Simulation summary

[PET-OMAD-S (machine-learned potential)] F₄HgRb₂ (I4/mmm, tetragonal), under an applied pressure of 1 GPa: cell volume per atom = 20.0 Å³/atom
[PET-MAD-S 1.6+D3(BJ) (machine-learned potential)] cubic potassium niobate, +3% equibiaxial strain in (001): lowest ω_opt(Γ) (< 0 if imaginary) = -309.8 cm^-1
[DFT (PBE)] PbSeSnTe (R3m, rhombohedral) (remark: doubtful: the gap is so narrow that the bands may be inverted): hole effective mass mh* harmonically averaged over directions = 0.084 m0
[RPBE] cubic double perovskite barium iron molybdate: cell volume per atom = 13.8 Å³/atom [lab value: volume = 13.13 Å³/atom (diffraction)]